First-principles data

rock-salt SrS (Fm-3m) was studied in PET-OMAD-S (machine-learned potential), where its V/N equals 26.6 A^3/atom. Measurements on SrS (Fm-3m) find a volume of 27.26 Å³/atom (diffraction).
Within SevenNet-0+D3(BJ) (machine-learned potential), tetragonal cadmium tin zinc oxide CdSn₂ZnO₄ (P4mm) (3 GPa) is found to have a V/N of 14.4 A^3/atom.
Within GGA-PBEsol, Sn (Ia-3) is found to have a V/N of 31.4 A^3/atom. In the lab, Sn (I41/amd) shows a volume of 27.05 Å³/atom (diffraction).
Within GGA-PBE, trigonal PbSi₃Ge₄ (P3m1) is found to have a V/N of 24.4 A^3/atom.
Within GGA-PBEsol, arsenopyrite-type RuSbS (uniaxial strain ∥ [010]: +1.5%) is found to have a V/N of 18.2 A^3/atom.
tetragonal Ru-Al compound RuAl₂ (I4/mmm) was studied in MACE-MPA-0 (machine-learned potential), where its V/N equals 13.8 A^3/atom.
columbite TiO₂ was studied in GGA-PBE, where its V/N equals 10.5 A^3/atom. In experiments on TiO2 (P42/mnm), the volume is 10.38 Å³/atom (diffraction).
Within GGA-PBEsol, trigonal copper gold oxide CuAuO₂ (P3̄m1) is found to have a V/N of 11.1 A^3/atom.
Within PBE+U, monoclinic barium nickel iron fluoride BaNiFeF₇ (C2) is found to have a V/N of 13.6 A^3/atom.
rhombohedral gallium sulfide GaS (R3̄m) (-1.2% biaxial strain parallel to (0001)) was studied in PBE+D3(BJ), where its V/N equals 21.4 A^3/atom. Measurements on unstrained GaS (P63/mmc) find a volume of 21.57 Å³/atom (diffraction).
Within LDA, face-centered tetragonal In is found to have a V/N of 24.9 A^3/atom. As measured, it has a volume of 25.49 Å³/atom (diffraction).
CuAu-I ordered InGaAs₂ (P4̄m2) was studied in PBE+D3, where its V/N equals 26.0 A^3/atom.
tetragonal barium yttrium silver oxide Ba₂YAg₃O₆ (P4/mmm) was studied in GGA-PBEsol, where its V/N equals 16.8 A^3/atom.
rhombohedral PbSnSSe (R3m) (+0.8% biaxial strain parallel to (0001)) was studied in PBE+SOC, where its V/N equals 27.4 A^3/atom.
Within GGA-PBE, tetragonal potassium lanthanum titanium oxide K₂La₂Ti₃O₁₀ (I4/mmm) (+1.6% biaxial strain parallel to (110)) is found to have a V/N of 13.8 A^3/atom.
Within SevenNet-0 (machine-learned potential), monoclinic indium silver oxide In₃Ag₅O₄ (Pm) is found to have a V/N of 18.0 A^3/atom.
orthorhombic barium titanium tin oxide Ba₂TiSnO₆ (Amm2) (uniaxial strain ∥ [100]: +0.8%) was studied in optB88-vdW, where its V/N equals 14.3 A^3/atom.
monoclinic SnSiGe₂ (C2/m) (-1% biaxial strain parallel to (001)) was studied in GFN1-xTB (tight binding), where its V/N equals 25.2 A^3/atom.
monoclinic Cd₂Ti₂P₃Cl₃ (C2/m) (1.5 GPa) was studied in PET-OMat-S+D3(BJ) (machine-learned potential), where its V/N equals 19.7 A^3/atom.
Within CHGNet 0.3.0 (machine-learned potential), tetragonal tantalum vanadium selenide TaVSe₅ (I4mm) (2 GPa) is found to have a V/N of 36.4 A^3/atom.
Within GGA-PBEsol, Cd3SeTe2 (I-4m2) (+1.6% biaxial strain in the (001) plane) is found to have a V/N of 32.4 A^3/atom.
Within GGA-PBEsol, NaTi2CP (P4mm) is found to have a V/N of 18.7 A^3/atom.
trigonal Mg₂SSe (P3m1) (uniaxial strain ∥ [0001]: +2%) was studied in r²SCAN+D3(BJ), where its V/N equals 24.3 A^3/atom.
orthorhombic copper fluoride CuF₂ (Pbca) (uniaxial strain ∥ [100]: +1%) was studied in r²SCAN+rVV10, where its V/N equals 10.7 A^3/atom. Measurements on unstrained CuF2 (P21/c) find a volume of 11.45 Å³/atom (diffraction).